Simulation summary

## alpha-cesium lead bromide, at 2 GPa
PBE+D3(BJ) results
average volume per atom: 38 A^3/atom
expt.: CsPbBr3 (Pm-3m) at ambient pressure: volume 40.45 Å³/atom (diffraction)

## VTaC2 (space group P-6), at 5 GPa
PBEsol results
average volume per atom: 10 A^3/atom

## zinc-blende aluminum phosphide (space group F-43m, cubic), at 6 GPa
WC results
average volume per atom: 19 A^3/atom

## In2GaAlSb4 (space group Pmm2, orthorhombic), -3% [010] uniaxial strain
PET-MAD-S 1.6 (machine-learned potential) results
average volume per atom: 32 A^3/atom